SevenNet-0 (machine-learned potential) predicts that ZrCu2Si2 (I4/mmm) has a bulk modulus of 134 GPa.
PET-OMat-S (machine-learned potential) predicts that Ni2Co5Mn3 (P4/mmm, tetragonal) (remark: not the ground state) has a bulk modulus of 71 GPa.
GFN1-xTB (tight binding) gives InAl2P3 (Cc) a bulk modulus of 69 GPa.
SevenNet-0 (machine-learned potential) gives HfZrTiNi4AsP3 (Pm) a bulk modulus of 154 GPa.
MACE-MPA-0 (machine-learned potential) gives ZnAgHf (P-62m, hexagonal) a bulk modulus of 111 GPa.
PET-MAD-S 1.6+D3(BJ) (machine-learned potential) predicts that GaIn3TeSe2S (P2/m, monoclinic) has a bulk modulus of 30 GPa.
GGA-PBEsol gives CuPd2Ni2 (Cmcm, orthorhombic) a bulk modulus of 200 GPa.
GGA-PBEsol predicts that Mg3AgCu2 (P4/mmm) has a bulk modulus of 75 GPa.
GGA-PBEsol predicts that AlW5 (C2/m, monoclinic) has a bulk modulus of 273 GPa.
GGA-PBEsol predicts that BiPbFr (Imm2, orthorhombic) has a bulk modulus of 12 GPa.
MACE-MPA-0 (machine-learned potential) gives AlAgNiTi3 (I4/mmm, tetragonal) a bulk modulus of 128 GPa.
rVV10 gives ScAsS3 (P21/m, monoclinic) a bulk modulus of 38 GPa.
r²SCAN gives Al2MnO4 spinel (Fd-3m, cubic) (remark: not the ground state; doubtful: two programs disagree under PBEsol) a bulk modulus of 203 GPa. As measured, it has a bulk modulus of 200 GPa (single crystal, Brillouin scattering).
GGA-PBEsol predicts that FeMn2B2 (P4/mbm, tetragonal) has a bulk modulus of 271 GPa.
GGA-PBEsol gives Mn2WReTa4 (Pmm2, orthorhombic) a bulk modulus of 267 GPa.
GGA-PBEsol gives InTi2S (R3m, rhombohedral) a bulk modulus of 111 GPa.
PET-MAD-S 1.6 (machine-learned potential) predicts that InZn2AsN4 (Pmn21, orthorhombic) has a bulk modulus of 160 GPa.
MACE-MPA-0 (machine-learned potential) gives NpH2 (Fm-3m) (remark: not the ground state) a bulk modulus of 56 GPa.
PET-OMAD-S (machine-learned potential) predicts that Ta4Mg5 (I4/mmm, tetragonal) has a bulk modulus of 71 GPa.
MACE-MPA-0 (machine-learned potential) predicts that HfNi2As2 (P-3m1) has a bulk modulus of 139 GPa.
r²SCAN gives NbCrSr2O6 (Fm-3m, cubic) (remark: not the ground state) a bulk modulus of 183 GPa.
PET-MAD-S 1.6 (machine-learned potential) predicts that ZrLaSi (P4/nmm, tetragonal) has a bulk modulus of 59 GPa.
GGA-PBEsol gives Sc2Zn2Sn (P4/mbm) a bulk modulus of 85 GPa.
MACE-MPA-0 (machine-learned potential) predicts that Rh3TaTi2 (P4/mmm, tetragonal) has a bulk modulus of 207 GPa.
GGA-PBEsol predicts that Cu4AgCo (P4mm, tetragonal) has a bulk modulus of 164 GPa.
HSE gives Al3MnBa (Pm-3m, cubic) a bulk modulus of 76 GPa.
PET-OMat-S (machine-learned potential) gives MoWFe4Pt6 (I4/mmm) a bulk modulus of 210 GPa.
r²SCAN predicts that Al4Cu2Co (Cm, monoclinic) has a bulk modulus of 129 GPa.
GGA-PBEsol gives In4Cu15 (P4/mmm, tetragonal) a bulk modulus of 131 GPa.
GGA-PBEsol gives K5AuI4 (I4/mmm) a bulk modulus of 12 GPa.
PET-OMAD-S (machine-learned potential) gives SnGaMg2Sr2 (P21/m, monoclinic) a bulk modulus of 33 GPa.
PET-MAD-S 1.6 (machine-learned potential) predicts that Rb2TeCl4I2 (I4/m, tetragonal) has a bulk modulus of 9 GPa.